At the HSE06 level, TiAgAuGa [P4/nmm, no. 129] shows a computed bandgap of 0.00 eV.
According to PET-OMAD-S (machine-learned potential), MoRuGe2 [P21, no. 4] has a transverse elastic wave velocity in the polycrystal of 3.118 km s⁻¹ and a Debye temperature derived from elastic moduli of 423.9 K.
According to PBEsol, MgZr3N4 [I4/mmm, no. 139] has a C33 of 484.7 GPa, a C44 of 153.7 GPa, an isotropic Poisson ratio (VRH) of 0.212, a longitudinal wave velocity of the polycrystalline aggregate of 8.598 km s⁻¹, a transverse elastic wave velocity in the polycrystal of 5.198 km s⁻¹ and a Debye temperature derived from elastic moduli of 758.7 K.
At the r2SCAN level, MnFeCu4Ga6 [I4/mmm] shows a computed bandgap of 0.00 eV.
According to r²SCAN+SOC, a (111)-oriented surface of Pd6Ag2B [Fm-3m, no. 225] (film thickness 9.3 Å) (remark: doubtful: it includes the strain energy of another functional's geometry) has a surface energy of 1.30 J m⁻².
At the MACE-MPA-0 (machine-learned potential) level, Ca2Cu3Zn [P63/mmc, no. 194] shows a ΔHf of -0.16 eV atom⁻¹.
At the HSE06 level, a (110)-oriented surface of V3W6Cr2 [C2/m, no. 12] (film thickness 8.5 Å) shows a computed bandgap of 0.00 eV.
According to r2SCAN, a neutral P-on-Sb antisite (site 1 of 3) in Ga8PAs4Sb3 [Cm] (32-atom cell, from the pure elements) has a formation enthalpy of -0.50 eV.
According to HSE06, the (010) surface of TiMo3 [Immm] (8.8 Å film) has a density of states within about 0.2 eV of the Fermi energy of 0.730 states/eV per atom.
According to r²SCAN+rVV10, a sheet of GeBi2S4 [R-3m] (1 layer) has a cleaving energy of 0.28 J m⁻².
At the r2SCAN level, a (11-20)-oriented surface of SrAuBi [P-6m2, no. 187] (film thickness 7.2 Å) shows a computed bandgap of 0.00 eV.
According to PET-OMat-S (machine-learned potential), B substituting for C (5-fold site) in CaC2-III [C2/m] (1 in 16) has a substitution energy E_sub of 2.06 eV.
At the r2SCAN level, a (101)-oriented surface of WGe2 [I4/mmm, no. 139] (film thickness 15.3 Å) shows a density of states within about 0.2 eV of the Fermi energy of 0.379 states/eV per atom.
According to HSE06, a (100)-oriented surface of K2CuVSe4 [Fddd, no. 70] (film thickness 6.9 Å) (remark: doubtful: the run may have ended in a false, metastable or unconverged electronic or spin state) has a net magnetization of 0.10 Bohr magnetons per atom.
According to r2SCAN, V_In (q = 0) (site 2 of 3) in ScIn3S6 [P21/m, no. 11] (pure-element reservoirs, 40-atom supercell) (remark: doubtful) has a formation enthalpy of 3.40 eV.
At the PBEsol level, Fe_Cr in CrCuAl2 [P4/mmm, no. 123] (substituted fraction x = 1/8) shows a density of states within about 0.4 eV of the Fermi energy of 0.559 states/eV per atom, a spin polarisation of the electronic states near the Fermi level of 2.62 %, a net spin magnetisation per cell of 10.55 μ_B and a highest spin moment of any atom of 1.586 μ_B.
At the r²SCAN+rVV10 level, Ir_Ca (site 1 of 2) in Ca3V2O8 [C2/m, no. 12] (substituted fraction x = 1/12) (remark: doubtful: the cell's symmetry or starting geometry may have kept it from a lower structure) shows a computed maximum gap around the Fermi energy of 1.363 eV and a computed energy gap between occupied and unoccupied states of 1.363 eV. In the lab, undoped Ca3V2O8 (R3c) shows a band gap of 3.55 eV (powder, UV-vis diffuse reflectance).
At the BEEF-vdW level, Ag4TeSe2S3 [C2/m] (remark: doubtful: it includes the strain energy of another functional's geometry) shows a ΔE_mix vs. I4/m Ag4TeSe5 and I4/m Ag4TeS5 of 7.070 meV atom⁻¹.
According to HSE06, Pb_Bi in In4BiTe2 [I41/amd, no. 141] (substituted fraction x = 1/4) has a computed energy gap between occupied and unoccupied states of 0.000 eV.
At the r²SCAN+SOC level, Te_S (next to 3 Hf and 3 Sc) in Sc3HfC2S2 [P3m1, no. 156] (substituted fraction x = 1/8) (remark: doubtful: it includes the strain energy of another functional's geometry) shows a substitution energy E_sub of 2.91 eV.
At the MACE-MPA-0 (machine-learned potential) level, YCoRuGe2 [I-4m2, no. 119] shows an incompressibility of 122 GPa.
According to HSE06, a (100)-oriented surface of MgIr8 [I4/mmm, no. 139] (film thickness 8.2 Å) (remark: doubtful: it includes the strain energy of another functional's geometry) has a surface energy of 3.16 J m⁻².
At the HSE06 level, ordered In0.5Al0.5P0.875As0.125 [P2, no. 3] shows a computed maximum gap around the Fermi energy of 2.143 eV and a computed energy gap between occupied and unoccupied states of 2.143 eV.
At the HSE06 level, a (100)-oriented surface of W7Mo5 [C2/m, no. 12] (film thickness 20.0 Å) shows a density of states within about 0.2 eV of the Fermi energy of 0.429 states/eV per atom.